Simulation summary

| compound | space group | system | method | remark | result | experiment |
|---|---|---|---|---|---|---|
| WCo4Rh4 | Cm | - | r²SCAN-L | - | density of electronic states g(E) within roughly 0.4 eV on either side of the Fermi level 1.203 states/eV per atom; spin polarisation in the vicinity of the Fermi level -41.95 %; maximum local spin moment 1.685 μ_B | - |
| BaGa | No. 139 | Ga-site Sn, 6.25% Sn-doped | r2SCAN meta-GGA | - | lattice parameter a 7.481 Å; unit-cell edge length c 9.342 Å; mean dopant-site bond length (CN = 2) 2.822 Å; per-atom volume change ΔV/V_0 1.613 % | - |
| Fe2Co3Ni2(100) slab | No. 12 | slab thickness = 7.7 Å | r2SCAN meta-GGA | - | density of electronic states g(E) within roughly 0.2 eV on either side of the Fermi level 0.680 states/eV per atom; spin polarisation in the vicinity of the Fermi level -63.44 %; maximum local spin moment 3.233 μ_B | - |
| IrCoNi2Al4 | No. 107 | - | PET-OMat-S (machine-learned potential) | - | single-crystal elastic constant C44 121.8 GPa; Poisson's ratio (Hill) 0.328; speed of sound (longitudinal, polycrystalline) 5.778 km s⁻¹; polycrystalline shear wave velocity 2.922 km s⁻¹; Debye temperature from elastic wave velocities 420.6 K | - |
| Hf3ZrS8 | No. 8 | - | PET-OMAD-S+D3(BJ) (machine-learned potential) | - | heat of formation -1.7 eV atom⁻¹ | - |
| Sr2SnO4 | No. 138 | Sn-site Ta, on 1 of 4 sublattice sites | DFT (PBEsol) | - | calculated largest E_g near the Fermi energy 2.759 eV; calculated energy gap between occupied and unoccupied states 0.000 eV | undoped Sr2SnO4 (Cmce): optical gap = 4.6 eV (roughly, at an unstated temperature, by optical absorption) |
| Nb2GaN | No. 194 | neutral Ar at an interstitial site, 32-atom supercell | r2SCAN meta-GGA | - | density of electronic states g(E) within roughly 0.4 eV on either side of the Fermi level 0.415 states/eV per atom | - |
| KLaSiS4 | No. 4 | neutral H at an interstitial site, 28-atom supercell | WC | - | calculated largest E_g near the Fermi energy 2.688 eV; calculated energy gap between occupied and unoccupied states 0.000 eV | - |
| Ni6In2SnSb(11-20) slab | No. 187 | slab thickness = 8.3 Å | DFT-LDA | - | density of electronic states g(E) within roughly 0.2 eV on either side of the Fermi level 0.674 states/eV per atom | - |
| AcTlI | - | 2D sheet | DFT (PBEsol) | - | E_vac − E_VBM 4.0 eV | - |
| WMo3S4Te4 | P-6m2 | Br substituting for S (next to 3 Mo), 1 in 16 | rVV10 | - | calculated energy gap between occupied and unoccupied states 0.000 eV | - |
| Ga3AlSe3S | No. 156 | Se-site Cl (site 6 of 6), on 1 of 18 sublattice sites | HSE06+D3(BJ) | doubtful: the cells may be in different spin or electronic states, so their differences needn't come from the stated change | calculated largest E_g near the Fermi energy 1.068 eV | - |
| Sn5GeS6 | - | sheet | WC | doubtful: it includes the strain energy of another functional's geometry | alloy formation energy referenced to the corresponding GeS and SnS sheets 3.873 meV/atom | - |
| KPdH | No. 63 | neutral vacancy on the K sublattice, 36-atom supercell | DFT-LDA | doubtful: the moment doesn't fit the electron count, so bands are partly filled on this k-mesh | net μ_spin per cell 0.659 μ_B; maximum local spin moment 0.088 μ_B | - |
| hexagonal Ti5Si3 | - | Ti-site Au (15-fold site), on 1 of 20 sublattice sites | DFT (PBEsol) | - | substitutional energy 1.2 eV | - |
| β-PbO2(001) slab | - | slab thickness = 8.5 Å | SCAN | doubtful: it includes the strain energy of another functional's geometry | specific surface energy 1.5 J/m² | - |
| X1-Lu2SiO5 | - | Si-site Cu, on 1 of 4 sublattice sites | HSE06 hybrid DFT | - | calculated largest E_g near the Fermi energy 3.464 eV; calculated energy gap between occupied and unoccupied states 1.526 eV; net μ_spin per cell 3 μ_B; maximum local spin moment 1.098 μ_B | undoped Lu2SiO5 (C2/c): optical gap = 6.6 eV (8 K) |
| Ag5In2Sn2(001) slab | No. 2 | slab thickness = 11.2 Å | PBEsol+D3+SOC | - | WF 4.1 eV | - |
| BaZnAlSi2 | I-4m2 | Co substituting for Si, 25% Co | DFT (PBEsol) | - | density of electronic states g(E) within roughly 0.4 eV on either side of the Fermi level 0.473 states/eV per atom | - |
| NbPtS2Se2 | Pm | sheet, 1 layer | r²SCAN+D3(BJ) | - | ⟨d_NN⟩ 2.455 Å; separation of the outermost nuclei along the surface normal 3.376 Å; lattice parameter a 3.514 Å; length of lattice vector b 5.916 Å | - |
| BaPt(11-20) slab | No. 194 | slab thickness = 7.5 Å | HSE12 | doubtful | WF 2.2 eV | - |
| AgPbSeF | P4/nmm | - | r2SCAN meta-GGA | - | calculated bandgap 1.5 eV | - |
| PtTaNbTe6 | No. 8 | - | DFT-LDA | doubtful: it includes the strain energy of another functional's geometry | ΔE_mix vs. C2/m PtNb2Te6 and C2/m PtTa2Te6 -0.045 meV/atom | - |
| B2 TiRu | Pm-3m | Ni substituting for Ru, 1 in 16 | r2SCAN meta-GGA | - | density of electronic states g(E) within roughly 0.4 eV on either side of the Fermi level 0.377 states/eV per atom | - |
| RuBiSb(010) slab | No. 14 | slab thickness = 10.2 Å | HSE06 hybrid DFT | - | calculated bandgap 0.0 eV | - |
| GaS | R-3m | Ir substituting for S, 1 in 14 | r²SCAN+rVV10 | - | substitutional energy 4.2 eV | - |
| LaPd9In2 | No. 123 | neutral La on the In site, 24-atom supercell | r2SCAN meta-GGA | - | density of electronic states g(E) within roughly 0.4 eV on either side of the Fermi level 0.452 states/eV per atom | - |
| BaMg5Ga2 | Immm | - | DFT-LDA | - | density of electronic states g(E) within roughly 0.4 eV on either side of the Fermi level 0.416 states/eV per atom | - |
| Y2Pd2Al | No. 127 | - | optB88-vdW | - | calculated bandgap 0.0 eV | - |
| PtAuAg2 | Pmm2 | neutral Ag vacancy (next to 6 Ag, 2 Au and 4 Pt), 32-atom cell, from the pure elements | MACE-MPA-0 (machine-learned potential) | - | defect formation enthalpy ΔH_f 1.0 eV | - |
| TiSiO4(001) slab | No. 113 | slab thickness = 17.1 Å | r2SCAN meta-GGA | - | electron affinity (EA) 3.2 eV | - |
| La2PdAl2(001) slab | No. 12 | slab thickness = 9.2 Å | DFT (PBEsol) | - | density of electronic states g(E) within roughly 0.2 eV on either side of the Fermi level 1.069 states/eV per atom | - |